Simulation summary

Task: estimate the DFT-PBE result for a two-dimensional (2D) nanosheet of ZrHfSiGeTe8.
Answer: mean distance to the nearest neighbour 2.731 Å, height between the outermost atoms 7.415 Å, lattice constant a 4.007 Å, lattice constant b 11.03 Å and mean distance from the Zr site to its 8 nearest neighbours 2.977 Å

Task: estimate the DFT-PBEsol result for kesterite SnZnCu2O4.
Answer: volume 13 Å³/atom

Task: estimate the rVV10 result for Sn2SSe [Pmn2_1, orthorhombic].
Answer: formation energy -0.5 eV/atom

Task: estimate the PET-OMAD-S (machine-learned potential) result for Cd2BeSe3 [P3m1].
Answer: shear modulus (Hill average) 18.54 GPa, Young's modulus (Hill average) 50.07 GPa, elastic constant C11 76.13 GPa, elastic constant C12 40.09 GPa, elastic constant C13 40.69 GPa and elastic constant C33 115.5 GPa

Q: What does DFT-PBEsol give for AlGaAsP [Pm, monoclinic] (-3% uniaxial strain parallel to [010])?
A: The hole mass (harmonic mean over directions) is 0.219 m_e, the energy relative to the unstrained cell is 7.764 meV/atom and the uniaxial stress, positive in tension is -3.842 GPa.

Q: What does DFT-r2SCAN give for bcc Ta?
A: The bulk modulus is 201 GPa.
As measured, Ta (Im-3m) has a bulk modulus of 194 GPa (bcc, ultrasonic).

Q: What does PET-OMat-S (machine-learned potential) give for Ge2Si5C [Pmm2, orthorhombic] (+1.8% [010]/[001] shear strain)?
A: The energy relative to the unstrained cell is 1.418 meV/atom and the shear stress is 1.377 GPa.

Task: estimate the SevenNet-0 (machine-learned potential) result for orthorhombic perovskite TiBaO3.
Answer: volume 14 Å³/atom
When TiBaO3 (Amm2) is measured, the volume is 12.85 Å³/atom (diffraction).

Task: estimate the DFT-PBEsol result for Ni3Cu3Sn2 [R-3m].
Answer: volume 13 Å³/atom

Q: What does DFT (LDA) give for Ni2OSI2 [Pmm2, orthorhombic] (+1.2% [010]/[001] shear strain)?
A: The density of states within about 0.2 eV of the Fermi level is 0.547 states/eV per atom.

Q: What does DFT-PBEsol give for TiHfPb2O6 [Fm-3m, cubic] (+2.25% equibiaxial strain in (001))?
A: The density is 9.194 g/cm³, the mean distance to the nearest neighbour is 2.151 Å, the shortest distance from Pb to its first shell of neighbours is 2.849 Å, the longest distance from Pb to its first shell of neighbours is 2.901 Å and the strain normal to the (001) plane is -1.389 %.

Q: What does DFT-PBEsol give for Sn3Ag2Au3Pd4 [P-3m1, trigonal]?
A: The lattice constant a is 4.590 Å, the lattice constant c is 11.28 Å, the density is 12.82 g/cm³ and the mean distance to the nearest neighbour is 2.753 Å.

Q: What does DFT-PBE give for a two-dimensional (2D) nanosheet of Mo2W2Se3STe4 (+0.5% in-plane biaxial strain) (remark: doubtful)?
A: The ionization potential is 5.5 eV.

Task: estimate the MACE-MPA-0 (machine-learned potential) result for Ti2SrBaO6 [Imm2, orthorhombic].
Answer: volume 13 Å³/atom

Task: estimate the HSE06@PBE result for SnSi2O6 [C222, orthorhombic] (+3% uniaxial strain parallel to [010]).
Answer: theoretical smallest direct gap 5.090 eV

Task: estimate the DFT-PBE result for VNb2TaN4 [R3m, rhombohedral] (under 4.5 GPa).
Answer: volume 10 Å³/atom

Task: estimate the SevenNet-0 (machine-learned potential) result for Pd3Pt2Mn5 [P2/m, monoclinic] (+2.4% equibiaxial strain in (010)).
Answer: volume 15 Å³/atom

Q: What does vdW-DF-C09 give for BiP3Se2Te4 [Imm2] (at 2 GPa)?
A: The theoretical band gap is 0.0 eV.

Q: What does EAM (force field) give for Al8Cu2NiTi [P422, tetragonal] (-2.4% equibiaxial strain in (110))?
A: The energy relative to the unstrained cell is 2.696 meV/atom and the mean in-plane stress, positive in tension is -1.102 GPa.

Task: estimate the SevenNet-0 (machine-learned potential) result for L10 PtFe [P4/mmm, tetragonal] (+0.8% equibiaxial strain in (001)).
Answer: lowest optical phonon at the zone centre (negative if imaginary) 100.2 cm⁻¹

Q: What does DFT-PBE give for CoPtOSe [R3m, rhombohedral]?
A: The volume is 14 Å³/atom.

Task: estimate the DFT-PBE result for AlSbO4 [I-4, tetragonal] (under 1.5 GPa).
Answer: volume 18 Å³/atom

Q: What does DFT-PBEsol give for FeNi3 [R-3m, rhombohedral] (under 9 GPa)?
A: The change in volume is -3.786 %.

Task: estimate the MACE-MPA-0 (machine-learned potential) result for Y2Cs2S3O [Pm, monoclinic].
Answer: lowest optical phonon at the zone centre (negative if imaginary) 37.08 cm⁻¹